DFT results

[BLYP] cubic perovskite BaTiO3: E_f = -3.2 eV per atom; vs measured: BaTiO3 (P4mm): formation enthalpy = -1653 kJ/mol, or -3.4266 eV/atom (298 K)
[HSEsol] filled skutterudite PrFe4P12: E_f = -0.5 eV per atom
[PBEsol] rutile OsO2: μ_spin(Os) = 0.00 μ_B
[SCAN] V6O13 (space group C2/m): magnetic moment = 0.2 μB per atom
[PBE0] Cl1 Na1, using the r²SCAN-relaxed structure: calculated electronic band gap = 7.3 eV; vs measured: band gap = 8.8 eV (single crystal, approximate, from Wannier-Mott exciton series limit)
[BLYP] matlockite-type BaClF (space group P4/nmm): cell length a = 4.497 angstrom, length of lattice vector c = 7.459 angstrom; vs measured: a = 4.394 Å
[PBE0] Ba4 Cl2 Ge3 S9 (space group P63), r2SCAN+rVV10 optimized structure: calculated electronic band gap = 4.5 eV; vs measured: band gap = 2.91 eV (hexagonal)
[PBE] gamma-CuBr: cell length a = 5.724 angstrom; vs measured: a = 5.691 Å (zincblende)